{"compound": "Ca(OH)2", "space_group": "P-3m1", "method": "PBEsol, Reuss's bound, as under hydrostatic pressure", "bulk modulus [GPa]": 35, "experimental value": "bulk modulus 32.2 GPa (single crystal, Brillouin scattering)"}
{"compound": "full-Heusler SnHfRu₂", "method": "r2SCAN", "formation energy [eV per atom]": -0.69}
{"compound": "chalcopyrite MgSiP2", "space_group": "I-42d", "method": "vdW-DF3-opt2", "volume [Å³ per atom]": 20.9, "experimental value": "volume 20.65 Å³/atom (diffraction)"}
{"compound": "ceria (CeO₂)", "space_group": "Fm-3m, cubic", "method": "optB86b-vdW", "bulk modulus [GPa]": 183, "experimental value": "bulk modulus 230 GPa (cerianite, powder, isothermal, K' assumed 4, diamond anvil cell XRD)"}